Computed values

At the RPBE level, rhombohedral ordered Sn<sub>0.25</sub>Si<sub>0.75</sub> (R3m) (-3% uniaxial strain parallel to [0001]) shows a lowest zone-centre optic mode frequency (negative when imaginary) of 75.79 1/cm.
At the PET-OMAD-S (machine-learned potential) level, orthorhombic SrCaAsI (Pmm2) shows a formation energy of -1.16 eV/atom.
According to GGA-PBE, Cd2SSe (R3m) has a density of 4.995 g/cm^3, an average distance from each atom to its closest neighbor of 2.607 Å, a length of lattice vector a of 4.288 Å, a unit cell dimension c of 42.06 Å and a Cd-site bond length averaged over the 4 nearest neighbours of 2.628 Å.
According to MACE-MPA-0 (machine-learned potential), monoclinic ordered AlP<sub>0.25</sub>As<sub>0.5</sub>Sb<sub>0.25</sub> (Pm) has a G<sub>VRH</sub> of 34.31 GPa and a Hill-averaged Young's modulus of 89.44 GPa.
At the PBE+U level, orthorhombic BaV<sub>3</sub>O<sub>7</sub> (Pmmn) shows a magnetization M of 0.27 μB per atom.
According to rev-vdW-DF2, Sc2Ge2Te5 (P-3m1) has a length of lattice vector a of 4.169 Å, a unit cell dimension c of 17.07 Å, a density of 5.643 g/cm^3 and an average distance from each atom to its closest neighbor of 2.916 Å.
According to GGA-PBE, Ni2Cu5 (C2/m) (-2% biaxial strain in the (001) plane) has a mean density of states in a window of roughly ±0.2 eV centred on E<sub>F</sub> of 0.590 states/eV per atom, a ΔE vs. the undeformed cell of 7.107 meV atom⁻¹ and a mean in-plane stress σ<sub>∥</sub> (positive = tensile) of -4.885 GPa.
According to HSE, cubic perovskite PbSnO<sub>3</sub> (at 2.5 GPa) has a calculated direct band gap of 4.162 eV. Measurements on PbSnO3 (Fd-3m) at ambient pressure find a band gap of 2.8 eV (powder, UV-vis diffuse reflectance).
According to GGA-PBEsol, hexagonal GdRu<sub>3</sub>Si<sub>2</sub> (P6/mmm) has a density of 9.036 g/cm^3, an average distance from each atom to its closest neighbor of 2.535 Å, a length of lattice vector a of 5.513 Å, a unit cell dimension c of 3.607 Å and a Gd-site bond length averaged over the 20 nearest neighbours of 3.292 Å.
According to MEAM (force field), orthorhombic Mn<sub>3</sub>CoNi<sub>4</sub> (Cmmm) (remark: doubtful: it relaxed to a cell whose proportions differ from the given one's by over 8%) has a G<sub>VRH</sub> of 64.67 GPa and a Hill-averaged Young's modulus of 172.2 GPa.
According to SevenNet-l3i5 (machine-learned potential), rhombohedral ordered In<sub>1.5</sub>Al<sub>0.5</sub>O<sub>3</sub> (R3) (-2.4% uniaxial strain parallel to [0001]) has a mean atomic volume of 11.8 Å³/atom.
According to GGA-PBE, a two-dimensional (2D) nanosheet of MgBeCl<sub>4</sub> has an electron affinity of 2.09 eV.
At the GFN1-xTB (tight binding) level, W3MoS2Se6 (P3m1) (+2.4% uniaxial strain along [11-20], other dimensions held) shows a hole eff. mass (directional harmonic avg.) of 0.752 m₀, a ΔE vs. the undeformed cell of 5.415 meV atom⁻¹ and a σ<sub>uniaxial</sub> (tensile > 0) of 3.791 GPa.
At the BLYP level, GeSiO4 (Cc) (remark: doubtful) shows a hole eff. mass (directional harmonic avg.) of 7.491 m₀.
According to r2SCAN+rVV10, CdPbSe2 (P-6m2) has a mean density of states in a window of roughly ±0.2 eV centred on E<sub>F</sub> of 0.278 states/eV per atom.
At the rSCAN level, monoclinic LaSc<sub>4</sub>InN<sub>6</sub> (C2/m) (remark: doubtful: it includes the strain energy of another functional's geometry) shows a formation energy of -1.58 eV/atom.
At the GGA-PBEsol level, tetragonal MnCoPt (I4mm) ((100) in-plane biaxial strain of +0.5%) shows a unit cell dimension c of 8.895 Å, a density of 13.58 g/cm^3, an average distance from each atom to its closest neighbor of 2.466 Å, a d<sub>min</sub>(Pt–first shell) of 2.596 Å, a longest Pt–X distance (X = first-shell neighbor) of 2.936 Å and a strain perpendicular to the (100) plane of -1.023 %.
According to GGA-PBE, NaBiO2 (C2/c) has a lowest zone-centre optic mode frequency (negative when imaginary) of 71.52 1/cm.
According to PET-OMat-S (machine-learned potential), rhombohedral HgPSe<sub>2</sub> (R-3m) (remark: without LO-TO splitting) has an ω<sub>max</sub>(Γ) of 266 1/cm.
According to GGA-PBE, rhombohedral ordered In<sub>0.5</sub>Ga<sub>0.5</sub>P (R3m) (+2% biaxial strain parallel to (0001), zero out-of-plane strain) has an average distance from each atom to its closest neighbor of 2.471 Å, a d<sub>min</sub>(In–first shell) of 2.557 Å and a longest In–X distance (X = first-shell neighbor) of 2.595 Å.
According to GGA-PBEsol, tetragonal IrCo<sub>2</sub>Cu<sub>2</sub>Al<sub>10</sub> (P4mm) ((001) in-plane biaxial strain of +3%) has a mean density of states in a window of roughly ±0.4 eV centred on E<sub>F</sub> of 0.444 states/eV per atom and a ΔE vs. the undeformed cell of 16.92 meV atom⁻¹.
According to LDA (VWN), orthorhombic Cr<sub>2</sub>MnPt<sub>3</sub>Ni<sub>2</sub> (Cmmm) (remark: not the ground state) has a mean density of states in a window of roughly ±0.2 eV centred on E<sub>F</sub> of 1.497 states/eV per atom, a spin polarization ratio near the Fermi energy of 22.20 % and a highest spin magnetic moment among all atomic sites of 2.393 μB.
According to GGA-PBE, rhombohedral ordered PbS<sub>0.6</sub>Te<sub>0.4</sub> (R-3m) ((0001) in-plane biaxial strain of -1.6%) has a calculated band gap of 0.37 eV.
According to PBE+U, orthorhombic Pd<sub>2</sub>NiF<sub>6</sub> (Cmce) has a length of lattice vector a of 16.44 Å, a lattice constant b of 6.518 Å and a unit cell dimension c of 4.754 Å.
At the GGA-PBE level, cubic MnZn<sub>4</sub> (Im-3m) (+2% [001] uniaxial strain, lateral dimensions fixed) (remark: not the ground state) shows a highest spin magnetic moment among all atomic sites of 2.869 μB, a ΔE vs. the undeformed cell of 1.106 meV atom⁻¹ and a σ<sub>uniaxial</sub> (tensile > 0) of 1.901 GPa.
According to PET-OMAD-S (machine-learned potential), In5P4As (Cm) has a mean atomic volume of 25.9 Å³/atom.
At the revPBE level, orthorhombic ordered Rb<sub>0.5</sub>Li<sub>0.5</sub>TaO<sub>3</sub> (Amm2) shows a mean atomic volume of 13.3 Å³/atom.
At the SevenNet-0 (machine-learned potential) level, PbV3Ge4 (Amm2) (remark: doubtful: it relaxed to a cell whose proportions differ from the given one's by over 8%) shows a formation energy of 0.15 eV/atom.
According to PBE+D3(BJ), trigonal ordered In<sub>0.5</sub>Ga<sub>0.5</sub>S<sub>0.25</sub>Se<sub>0.75</sub> (P3m1) (remark: without LO-TO splitting) has an ω<sub>max</sub>(Γ) of 303 1/cm.
At the GGA-PBE level, FeCo3S8 (R-3) (-2% biaxial strain in the (0001) plane) shows a magnetization M of 0.24 μB per atom.
According to SevenNet-l3i5 (machine-learned potential), monoclinic MgSnZn<sub>2</sub>O<sub>4</sub> (C2/m) has a formation energy of -1.45 eV/atom.
According to GGA-PBEsol, TaNiSi (F-43m) has a mean atomic volume of 14.7 Å³/atom.